First-principles data

| formula | symmetry | case | method | remark | result | observed |
|---|---|---|---|---|---|---|
| D022 ZrAl₃ | - | neutral Al vacancy (site 2 of 2), Al-rich limit, 36-atom supercell | MACE-MPA-0 (machine-learned potential) | - | formation energy E_f 2.08 eV | - |
| trigonal TiCuAl₃ | P3m1, trigonal | Ag atom occupying a Cu lattice site, 1 of 6 replaced | PBEsol | - | a-axis lattice constant 4.192 Å; cell parameter along the c axis 5.427 Å; mean distance between the dopant and its 11 nearest neighbours 2.735 Å; atomic volume change ΔΩ/Ω0 1.646 % | - |
| rhombohedral Ta₄WC₅ | R3̄m, rhombohedral | O atom occupying a C lattice site (site 2 of 3), 1 of 20 replaced | r²SCAN | doubtful: it includes the strain energy of another functional's geometry | substitution energy E_sub -2.15 eV | - |
| (112̄0)-oriented hexagonal LaY surface | P6̄m2, hexagonal | slab thickness = 9.0 Å | PBEsol | - | near-Fermi-level density of states (DOS, window half-width ≈ 0.2 eV) 1.851 states/eV per atom | - |
| monoclinic ZrHf₅N₆ | C2/m, monoclinic | - | PBE | - | theoretical bandgap 0.00 eV | - |
| rhombohedral AuCrO₂ | R3̄m, rhombohedral | neutral Cr vacancy, vs. pure elements, 28 atoms/cell | PBE | - | formation energy E_f 3.41 eV | - |
| (112̄0)-oriented hexagonal ZnSe surface | - | slab thickness = 8.0 Å | PET-MAD-S 1.6 (machine-learned potential) | - | surface energy 0.39 J/m2 | ZnSe (F-43m): surface energy 0.6 J/m² ((110) face, fracture energy, fracture experiments) |
| ZnCl2 | Pna21 | - | r²SCAN | - | atomic volume 25.2 Å3/atom | ZnCl2 (P21/c): volume 25.33 Å³/atom (diffraction) |
| (112̄0)-oriented hexagonal NiPt surface | P6̄m2, hexagonal | slab thickness = 9.5 Å | MEAM (force field) | - | surface energy 2.03 J/m2 | - |
| HfTa3C4 | R-3m | neutral Hf vacancy, 32-atom cell | PBE | - | average nearest-neighbor outward relaxation at the defect site 0.056 Å; greatest distance moved by any host atom 0.074 Å | - |
| Ni3Fe | Pmmn | - | PBE | - | a-axis lattice constant 4.058 Å; length of lattice vector b 5.026 Å; cell parameter along the c axis 4.350 Å; crystallographic density Dx 8.681 g/cm3; mean nearest-neighbor separation 2.488 Å; minimum nearest-neighbour distance 2.485 Å | - |
| TiNiSi2 | Pmn21 | - | PBE | - | near-Fermi-level density of states (DOS, window half-width ≈ 0.2 eV) 0.371 states/eV per atom | - |
| orthorhombic In₂AlN₃ | Cmc2₁, orthorhombic | neutral N vacancy (next to 2 Al), 24-atom supercell | PBE | - | greatest distance moved by any host atom 0.362 Å | - |
| (010)-oriented orthorhombic BaAg₂SnSe₄ surface | I222, orthorhombic | slab thickness = 7.4 Å | PBEsol | - | surface energy 0.23 J/m2 | - |
| (112̄0)-oriented rhombohedral Li₂NbBiO₆ surface | R3̄, rhombohedral | slab thickness = 10.5 Å | AM05 | - | IP 7.07 eV | - |
| (112̄0)-oriented rhombohedral NaSn₂As₂ surface | R3̄m, rhombohedral | slab thickness = 6.1 Å | PBEsol | doubtful: it includes the strain energy of another functional's geometry | surface energy 0.65 J/m2 | - |